First-principles data

With SCAN, we obtain for NiAs-type BaO an atomic volume of 20 Å³ per atom.
With DFT-PBEsol, we obtain for LaCdSi in I4₁md, #109 an atomic volume of 24 Å³ per atom.
With MACE-MPA-0 (machine-learned potential), we obtain for Sc₂CoAl₈ in P4/mmm, #123 an atomic volume of 17 Å³ per atom.
With DFT-PBEsol, we obtain for Ba₂InPO₆ in Fm3̄m, #225 an atomic volume of 12 Å³ per atom.
With SevenNet-0+D3(BJ) (machine-learned potential), we obtain for GaAs (-1% biaxial strain in the (110) plane) an atomic volume of 23 Å³ per atom. As measured, unstrained GaAs (F-43m) has a volume of 22.59 Å³/atom (diffraction).
With HSEsol, we obtain for HfAs in R3m, #160 an atomic volume of 19 Å³ per atom.
With PET-OMat-S (machine-learned potential), we obtain for Ti4IrAu in P4/mmm an atomic volume of 16 Å³ per atom.
Calculations on CoMo₃ in Immm, #71 (+0.5% uniaxial strain along [001]) with DFT-r2SCAN yield an atomic volume of 15 Å³ per atom.
With DFT-HSE06, we obtain for FePSe in Pmn2₁, #31 an atomic volume of 15 Å³ per atom.
Calculations on NbMoPtAl₅ in Pmm2, #25 with DFT-r2SCAN yield an atomic volume of 15 Å³ per atom.
With DFT (LDA), we obtain for NaBa₄B₃N₆ in Im3̄m, #229 an atomic volume of 17 Å³ per atom. In the lab, NaBa4B3N6 (Im-3m) shows a volume of 17.72 Å³/atom (diffraction).
Calculations on RbCaH₂F in P4/mmm, #123 with CAM-B3LYP yield an atomic volume of 18 Å³ per atom.
Calculations on W₃Nb in Pm3̄n, #223 with DFT-r2SCAN yield an atomic volume of 17 Å³ per atom.
With r²SCAN+D3(BJ)-ATM, we obtain for SrSc2S4 in I422 an atomic volume of 26 Å³ per atom. In the lab, SrSc2S4 (Pnma) shows a volume of 21.44 Å³/atom (diffraction).
Calculations on ordered In₀.₂₅Al₀.₇₅P₀.₅As₀.₅ in P4̄m2, #115 (+2% uniaxial strain along [110]) with PET-OMAD-S (machine-learned potential) yield an atomic volume of 23 Å³ per atom.
With HSE06+D3, we obtain for ZrTiSnSe₆ in P3m1, #156 an atomic volume of 25 Å³ per atom.